{"compound": "matlockite-type BaClF", "space_group": "P4/nmm", "method": "vdW-DF-cx", "aggregate shear modulus [GPa]": 21.2, "E_iso [GPa]": 55.4, "isotropic transverse contraction ratio": 0.305, "C11 [GPa]": 76.8, "C12 [GPa]": 27.2, "C13 [GPa]": 37.3, "experiment": "C11 = 71.9 GPa (sound velocities), C12 = 28.2 GPa (sound velocities), C13 = 31.9 GPa (sound velocities)"}
{"compound": "YAB (yttrium aluminum borate)", "method": "vdW-DF2", "longitudinal wave velocity vl [km/s]": 9.11, "transverse sound speed cT [km/s]": 4.93, "Debye temperature (ΘD) [K]": 767, "experiment": "Debye temperature = 820 K (calorimetric, approximate, from specific heat at 1.5-25 K)"}
{"compound": "full-Heusler Pd2LiGe", "method": "AM05", "E_f [eV atom⁻¹]": -0.62}
{"compound": "B2 OsTi", "space_group": "Pm-3m", "method": "rVV10", "volume per atom [Å³/atom]": 15.1, "experiment": "volume = 14.61 Å³/atom (diffraction)"}
{"compound": "niobium iron antimonide half-Heusler", "method": "r²SCAN0", "Debye temperature (ΘD) [K]": 367, "experiment": "Debye temperature = 375 K (polycrystal, calorimetric, C/T vs T² fit below 11 K)"}
{"compound": "VNa3B6O13", "space_group": "P212121", "method": "B3LYP", "remark": "it relaxed far from the starting structure", "E_f [eV atom⁻¹]": -2.60}
{"compound": "weissbergite (thallium antimony disulfide)", "space_group": "P-1", "method": "PBE0", "unit-cell edge length a [Å]": 6.296, "b lattice parameter [Å]": 6.608, "unit-cell edge length c [Å]": 11.883, "angle between the b and c axes [°]": 101.38, "β [°]": 97.47, "lattice angle γ [°]": 105.10, "experiment": "a = 6.123, b = 6.293, c = 11.838 Å (on the paper's own axes)"}
{"compound": "chalcopyrite CuTlSe2", "method": "SCAN", "unit-cell edge length a [Å]": 5.876, "unit-cell edge length c [Å]": 11.792, "experiment": "a = 5.844, c = 11.65 Å (chalcopyrite, 298 K, low-temperature form)"}
{"compound": "double perovskite barium magnesium tungstate", "space_group": "Fm-3m", "method": "revPBE", "theoretical bandgap energy [eV]": 2.90}
{"compound": "Tl4PbTe3 (thallium lead telluride)", "space_group": "I4/mcm", "method": "r2SCAN", "E_f [eV atom⁻¹]": -0.41}
{"compound": "CDP", "space_group": "P21/m", "method": "r²SCAN+rVV10", "volume per atom [Å³/atom]": 14.0, "experiment": "volume = 14.67 Å³/atom (diffraction)"}
{"compound": "wurtzite-stannite Cu2CdGeS4", "space_group": "Pmn21", "system": "on the r2SCAN structure", "method": "PBE0", "theoretical Eg (direct) [eV]": 2.34, "experiment": "band gap = 2.04 eV (powder, external quantum efficiency edge)"}
{"compound": "zinc dibromide", "space_group": "I41/acd", "method": "PBE", "remark": "it relaxed far from the starting structure", "unit-cell edge length a [Å]": 12.787, "unit-cell edge length c [Å]": 21.436, "experiment": "a = 11.434, c = 21.8 Å"}
{"compound": "zinc blende boron monophosphide", "method": "r²SCAN+D4", "C33 [GPa]": 366, "C44 [GPa]": 201, "C66 [GPa]": 201, "experiment": "C44 = 160 GPa (293 K)"}
{"compound": "theta-copper dialuminide", "space_group": "I4/mcm", "method": "vdW-DF-cx", "unit-cell edge length a [Å]": 6.046, "unit-cell edge length c [Å]": 4.801, "experiment": "a = 6.06, c = 4.87 Å (θ)"}
{"compound": "perovskite TiYO3", "space_group": "Pnma", "method": "LDA", "bulk modulus [GPa]": 214, "experiment": "bulk modulus = 163 GPa (GdFeO3-type perovskite, isothermal, from high-pressure compression)"}
{"compound": "B2 RuHf", "space_group": "Pm-3m", "method": "PBE+D3", "volume per atom [Å³/atom]": 16.7, "experiment": "volume = 16.90 Å³/atom (diffraction)"}
{"compound": "chalcopyrite CuGaS2", "space_group": "I-42d", "method": "PBEsol", "bulk modulus [GPa]": 88, "experiment": "bulk modulus = 96 GPa"}
{"compound": "hcp hafnium metal", "space_group": "P63/mmc", "method": "r2SCAN", "C33 [GPa]": 206, "C44 [GPa]": 60.9, "C66 [GPa]": 60.3, "experiment": "C33 = 197 GPa (hexagonal, single crystal, 298 K), C44 = 55.7 GPa (single crystal, 300 K), C66 = 52 GPa (single crystal, 298 K)"}
{"compound": "tetragonal lanthanum oxide chloride", "method": "BLYP", "theoretical bandgap energy [eV]": 4.08}
{"compound": "karrooite (magnesium dititanate)", "space_group": "Cmcm", "method": "SCAN", "volume per atom [Å³/atom]": 11.3, "experiment": "volume = 11.37 Å³/atom (diffraction)"}
{"compound": "zinc blende ZnTe", "method": "revPBE", "high-frequency dielectric constant": 8.93, "experiment": "electronic permittivity = 7.28"}
{"compound": "CsGdHgSe3", "space_group": "Cmcm", "method": "HSE06+D3", "volume per atom [Å³/atom]": 29.9, "experiment": "volume = 31.44 Å³/atom (153 K, diffraction)"}
{"compound": "Er3Al5O12", "space_group": "Ia-3d", "method": "HSEsol", "Debye temperature (ΘD) [K]": 644, "experiment": "Debye temperature = 630 K"}
{"compound": "chalcopyrite zinc silicon diphosphide", "method": "r²SCANh", "remark": "of the electrons alone, at long wavelengths", "refractive index n": 2.99, "birefringence Δn": 0.00975, "experiment": "refractive index = 3.06 (at 900 nm, in the basal plane, 300 K), size of the birefringence = 0.007 (at 2066 nm, 300 K)"}
{"compound": "pyrite-type nickel disulphide", "space_group": "Pa-3", "method": "vdW-DF3-opt2", "bulk modulus [GPa]": 107, "experiment": "bulk modulus = 109 GPa (vaesite, isothermal, linear P-V fit to 4 GPa, static compression)"}
{"compound": "Cs2W3O12Te", "space_group": "P63", "method": "vdW-DF3-opt2", "E_f [eV atom⁻¹]": -2.20}
{"compound": "cubic strontium difluoride", "space_group": "Fm-3m", "method": "r²SCAN0", "remark": "without LO-TO splitting", "ω_max(Γ) [cm^-1]": 293, "experiment": "highest zone-centre phonon = 383 cm⁻¹ (fluorite, 300 K)"}
{"compound": "cubic indium(III) phosphide", "space_group": "F-43m", "method": "RPBE", "volume per atom [Å³/atom]": 27.2, "experiment": "volume = 25.03 Å³/atom (diffraction)"}
{"compound": "KBaB5O9", "space_group": "P21/c", "method": "SCAN", "volume per atom [Å³/atom]": 12.4, "experiment": "volume = 12.29 Å³/atom (296 K, diffraction)"}
{"compound": "Heusler SnTiCo2", "method": "LAK", "magnetic moment per atom [μB/atom]": 0.50, "experiment": "saturation moment per atom = 0.482 μB (at 4.2 or 5 K)"}
{"compound": "intermetallic Sc2Co", "space_group": "I4/mcm", "method": "vdW-DF3-opt2", "unit-cell edge length a [Å]": 6.223, "unit-cell edge length c [Å]": 5.592, "experiment": "a = 6.375, c = 5.616 Å (CuAl2 type)"}